{"formula": "rhombohedral ordered In0.625Ga0.375As0.625Sb0.375", "sg": "R3m", "case": "ε_biax = +2.4% in the (0001) plane", "xc": "PBEsol", "volume [Å³/atom]": 29.5}
{"formula": "orthorhombic MoCo2B4", "sg": "Immm", "xc": "SevenNet-l3i5 (machine-learned potential)", "volume [Å³/atom]": 8.3, "lab value": "volume 8.34 Å³/atom (diffraction)"}